Calculated properties

VB$_3$ (C2/m, no. 12) was studied in HSEsol, where its V/N equals 7.5 Å^3/atom.

Cd4La3GdPd8 (R-3m) was studied in MACE-MPA-0 (machine-learned potential), where its V/N equals 22.3 Å^3/atom.

Within DFT-PBEsol, Y$_2$MgTe$_4$ (C2/m, no. 12) is found to have a V/N of 31.1 Å^3/atom.

Rh$_3$Li$_2$NaS$_6$ (R-3, no. 148) was studied in HSE12s, where its V/N equals 16.3 Å^3/atom.

Within SevenNet-0 (machine-learned potential), Sc5MnCu4 (P4/mmm) is found to have a V/N of 17.3 Å^3/atom.

Within PET-OMAD-S (machine-learned potential), PtAsN (P2$_1$3, no. 198) is found to have a V/N of 13.2 Å^3/atom.

Rb$_4$OBr$_2$ (I4/mmm, no. 139) was studied in hybrid DFT (HSE06), where its V/N equals 37.3 Å^3/atom. In the lab, Rb4OBr2 (I4/mmm) shows a volume of 36.52 Å³/atom (diffraction).

Within DFT-PBEsol, Pd$_8$SbTe$_2$ (C2/m, no. 12) is found to have a V/N of 16.6 Å^3/atom.

Within DFT-PBEsol, LuRbFr$_2$F$_6$ (Fm-3m, no. 225) is found to have a V/N of 22.0 Å^3/atom.

Within DFT (LDA), germanium phosphide (P-3m1, no. 164) is found to have a V/N of 18.8 Å^3/atom. In experiments on GeP (C2/m), the volume is 20.75 Å³/atom (90 K, diffraction).

Within hybrid DFT (HSE06), AlScLa$_2$O$_6$ (R-3, no. 148) is found to have a V/N of 12.0 Å^3/atom.

Within DFT-PBEsol, Sr6TeS4Se (C2/m) is found to have a V/N of 28.7 Å^3/atom.

YCuS2 (Pnma) was studied in hybrid DFT (HSE06), where its V/N equals 20.9 Å^3/atom. In the lab, YCuS2 (Pnma) shows a volume of 21.06 Å³/atom (diffraction).

SiBiTe$_3$ (P-31m, no. 162) was studied in DFT (LDA), where its V/N equals 31.9 Å^3/atom.

Within PET-MAD-S 1.6 (machine-learned potential), GaZn$_3$Cu (Cmcm, no. 63) is found to have a V/N of 14.3 Å^3/atom.

Within SevenNet-l3i5 (machine-learned potential), Ni$_{12}$In$_2$AlGa (I4/mmm) is found to have a V/N of 12.2 Å^3/atom.

Within DFT (r2SCAN), CdMgSSe (Pmc2$_1$, no. 26) is found to have a V/N of 25.7 Å^3/atom.

ordered Cd$_{0.5}$Zn$_{0.5}$Te (I-42d, no. 122) was studied in PET-OMat-S (machine-learned potential), where its V/N equals 32.8 Å^3/atom.

Within DFT-PBEsol, Cd5Hg7S10Se2 (Pm) is found to have a V/N of 25.8 Å^3/atom.

RuCs$_4$O$_4$ (I4/m, no. 87) was studied in PET-OMat-S (machine-learned potential) (remark: not the ground state), where its V/N equals 25.7 Å^3/atom.

Hg8Zn4Se6Te3S3 (Cm) was studied in DFT-PBEsol, where its V/N equals 27.1 Å^3/atom.

Within DFT (r2SCAN), lead diselenide (Pa-3, no. 205) is found to have a V/N of 31.5 Å^3/atom.

Zn$_2$HgMgSe$_4$ (I-42m, no. 121) was studied in DFT (r2SCAN), where its V/N equals 25.2 Å^3/atom.

ordered ZrSe$_{0.5}$Te$_{1.5}$ (P-3m1, no. 164) was studied in rVV10, where its V/N equals 30.2 Å^3/atom.

Within PET-OMAD-S+D3(BJ) (machine-learned potential), Ga$_2$Al$_3$InSe$_5$S (Cm, no. 8) is found to have a V/N of 23.3 Å^3/atom.

Within SevenNet-0 (machine-learned potential), RhTa (P4/nmm, no. 129) is found to have a V/N of 16.5 Å^3/atom.

Within DFT (r2SCAN), Rh$_6$MoGe (P4/mmm, no. 123) is found to have a V/N of 14.0 Å^3/atom.

Within DFT (r2SCAN), ordered Al$_{1.5}$Ga$_{0.5}$Se$_3$ (Cm, no. 8) is found to have a V/N of 27.9 Å^3/atom.

Within DFT-PBEsol, Cu5In (P-62m) is found to have a V/N of 12.8 Å^3/atom.

Within rVV10, 16H polytype of cadmium iodide (P6$_3$mc, no. 186) is found to have a V/N of 36.6 Å^3/atom. As measured, it has a volume of 35.47 Å³/atom (diffraction).

InClBr$_2$ (C2, no. 5) was studied in rVV10, where its V/N equals 30.1 Å^3/atom.

Within DFT (r2SCAN), BaUTe4 (C2/m) (remark: doubtful) is found to have a V/N of 35.6 Å^3/atom.